Simulation summary

Formula; Space group; System; Theory; Remark; Result; expt.
V2B; No. 140; 5 GPa; HSE06; -; theoretical band gap E_g 0.00 eV; -
RuNiCoGa; F-43m; -; LDA; -; net magnetic moment μ 0.44 μB/atom; -
C2H6Cl5SeTa; No. 36; -; HSE06+D3(BJ); doubtful: it includes the strain energy of another functional's geometry; formation energy -0.72 eV atom⁻¹; -
Nb2Co3Si; No. 194; -; WC; -; D(E) averaged from about 0.4 eV below to about 0.4 eV above E_F 1.132 states/eV per atom; -
Ba2Sr2SnS5; No. 1; P1 configuration, 44% heteroatomic pairs; PET-OMat-S (machine-learned potential); -; formation energy -1.77 eV atom⁻¹; -
ZrTa3; No. 225; -; HSE06; -; "D(E) averaged from about 0.2 eV below to about 0.2 eV above E_F 1.174 states/eV per atom; mean Fermi speed 5.524 10⁵ m/s"; -
MnGe; P213; +3% uniaxial strain along [001], other dimensions held; LDA; -; theoretical band gap E_g 0.00 eV; unstrained MnGe (P213): band gap 0 eV (a metal, no gap)
SbSe2; No. 12; -; HSE06+D3; -; shortest Se–neighbor distance in the first coordination shell 2.352 Å; -
TaVSi2As2; No. 99; (110) in-plane biaxial strain of +3.6%; r2SCAN-L; -; theoretical band gap E_g 0.00 eV; -
ordered PbSn0.5Si0.5Sb2; No. 82; -; optB88-vdW; -; formation energy 0.16 eV atom⁻¹; -
NiAlGe; No. 216; -; RPA@r2SCAN; -; formation energy -0.39 eV atom⁻¹; -
Ti4ZnRh; No. 129; -; BLYP; -; D(E) averaged from about 0.4 eV below to about 0.4 eV above E_F 0.800 states/eV per atom; -
RuCuAl3; No. 107; -; MS2; -; volume 13.5 Å^3/atom; -
mercury sulfide (HgS); No. 119; -; r2SCAN; -; volume 26.2 Å^3/atom; HgS (F-43m): volume 25.05 Å³/atom (diffraction)
ordered Sr3As1.5P0.5; No. 8; -; PET-OMAD-S (machine-learned potential); -; volume 31.0 Å^3/atom; -
AuCo5Sn6; No. 164; -; LDA; -; theoretical band gap E_g 0.00 eV; -